DFT results

BaHf4S8 (space group R-3m), neutral Hf vacancy (site 2 of 2), 26-atom cell by r2SCAN meta-GGA → density of electronic states g(E) within roughly 0.4 eV on either side of the Fermi level 0.355 states/eV per atom
L21 AlCu₂Mn by DFT (PBEsol) → density of electronic states g(E) within roughly 0.4 eV on either side of the Fermi level 0.375 states/eV per atom, near-EF spin polarization -13.74 %, highest spin moment of any atom 3.336 μB [expt.: ordered moment = 3.7 μB (for Mn, 77 K, neutron diffraction)]
Fe₃Mn (space group #123) by LDA (VWN) → density of electronic states g(E) within roughly 0.4 eV on either side of the Fermi level 1.202 states/eV per atom, near-EF spin polarization 36.68 %, highest spin moment of any atom 2.250 μB
BiAuAs (space group #198) by DFT (PBEsol) → density of electronic states g(E) within roughly 0.4 eV on either side of the Fermi level 0.432 states/eV per atom, GH 23.69 GPa, Young's modulus (Voigt–Reuss–Hill average) 65.29 GPa, stiffness matrix element C11 132.7 GPa, stiffness matrix element C12 67.63 GPa, stiffness matrix element C44 19.11 GPa